DFT results

compound & space group & system & method & calculated band gap [eV] & experimental value \\
\hline
Ruddlesden-Popper strontium orthostannate & I4/mmm & (110) biaxial strain, ε = +1.6% & LDA (VWN) & 2.5 & unstrained Sr2SnO4 (Cmce): optical gap 4.6 eV (roughly, at an unstated temperature, by optical absorption) \\